compound & symmetry & lab value & theory & V/N [Å3/atom] \\
\hline
Ba3CdGa & Cmcm & - & r²SCAN+rVV10 & 40 \\
MgCdSi2P4 & I-4 & - & HSE06 & 21 \\
perovskite YTiO3 & Pnma & volume 11.55 Å³/atom (293 K, diffraction) & r2SCAN & 12 \\
Y7Hg2Te2 & Imm2 & - & r²SCAN+rVV10 & 29 \\
La2Ir3Ge5 & Ibam & - & r2SCAN & 19 \\
Ni7Ir3 & C2/m & - & r2SCAN & 12 \\
Cu6MnTaTe8 & F-43m & - & r2SCAN & 26 \\
VAs6O12 & R-3 & - & r2SCAN & 14 \\
Ta3O8 & Pmc21 & Ta3O8 (Pmma): volume 13.02 Å³/atom (diffraction) & HSE06 & 13 \\
Li5Cu2Ni3O10 & P-1 & - & r2SCAN & 8 \\
ZnTi4N3 & P63/mmc & - & r2SCAN & 11 \\
Zr3Co4Ge2Si2 & Immm & - & PBEsol & 14 \\
BaAlSi5O2N7 & P1 & - & HSE06 & 12 \\
graţianite (Bi2MnS4) & - & - & r²SCAN+rVV10 & 23 \\
Ga2SiS & P-4m2 & - & r²SCAN+rVV10 & 21 \\
ZrWTc2 & Fm-3m & - & r2SCAN & 16 \\
Mo3Te3Se & R-3 & - & r²SCAN+rVV10 & 25 \\
Na4Cd3In & P-4m2 & - & r2SCAN & 24 \\
Ti6Sn2P & P-62m & - & r2SCAN & 17 \\
NaMgBO3 & C2/c & volume 10.02 Å³/atom (295 K, diffraction) & r²SCAN+rVV10 & 10 \\
NiCrTe4 & C2/m & - & r2SCAN & 26 \\
Ca2Hf7O16 & R-3 & volume 12.21 Å³/atom (diffraction) & PBE0 & 12 \\
Heusler-type trimanganese silicide & - & volume 11.67 Å³/atom (diffraction) & r2SCAN & 11 \\
LaBi3Ni4O12 & P1 & - & r²SCAN+U & 12 \\